1. C6H23N3NiO7S in P-1: rVV10 lattice constant a 7.195 Å, lattice constant b 8.357 Å, lattice constant c 12.12 Å, density 1.693 g/cm³, mean distance to the nearest neighbour 1.137 Å; vs expt.: a = 7.242, b = 8.454, c = 12.23 Å (single crystal, 293 K, single-crystal X-ray diffraction, on the paper's own axes)
2. TiW2 in P63/mmc: r2SCAN lattice constant a 5.298 Å, lattice constant c 8.479 Å, density 13.39 g/cm³, mean distance to the nearest neighbour 2.743 Å
3. C6H5I2N in P2_12_12_1, (010) biaxial strain, ε = +2%: r²SCAN+D3(BJ) lattice constant a 4.477 Å, lattice constant b 10.59 Å, lattice constant c 17.27 Å, density 2.800 g/cm³, mean distance to the nearest neighbour 1.279 Å, shortest distance from H to its first shell of neighbours 1.012 Å; vs expt.: C6H5I2N (P212121): a = 4.387, b = 10.963, c = 16.978 Å (200 K, diffraction, on the paper's own axes)
4. Al4GaY2Si in Amm2: r2SCAN lattice constant a 4.553 Å, lattice constant b 6.110 Å, lattice constant c 10.93 Å, density 4.189 g/cm³, mean distance to the nearest neighbour 2.743 Å, shortest distance from Al to its first shell of neighbours 2.593 Å
5. C20H10N4O2 in P-1, external pressure of 3 GPa: r²SCAN+D3(BJ) lattice constant a 3.468 Å, lattice constant b 6.356 Å, lattice constant c 14.37 Å, density 1.794 g/cm³, mean distance to the nearest neighbour 1.168 Å, shortest distance from H to its first shell of neighbours 1.031 Å
6. Nb2Mo5W5 in P2/c: r2SCAN lattice constant a 6.353 Å, lattice constant b 6.366 Å, lattice constant c 10.07 Å, density 13.63 g/cm³, mean distance to the nearest neighbour 2.732 Å, β of the conventional cell 108.5 °
7. CuCaO2 in Cmmm, ε_[001] = +1%, uniaxial: r2SCAN lattice constant a 5.387 Å, lattice constant b 11.01 Å, lattice constant c 3.180 Å, density 4.778 g/cm³, mean distance to the nearest neighbour 2.060 Å, shortest distance from O to its first shell of neighbours 1.931 Å
8. SbP5 in Cm: r²SCAN+D3(BJ) lattice constant a 13.12 Å, lattice constant b 3.487 Å, lattice constant c 5.631 Å, density 3.729 g/cm³, mean distance to the nearest neighbour 2.290 Å, β of the conventional cell 107.0 °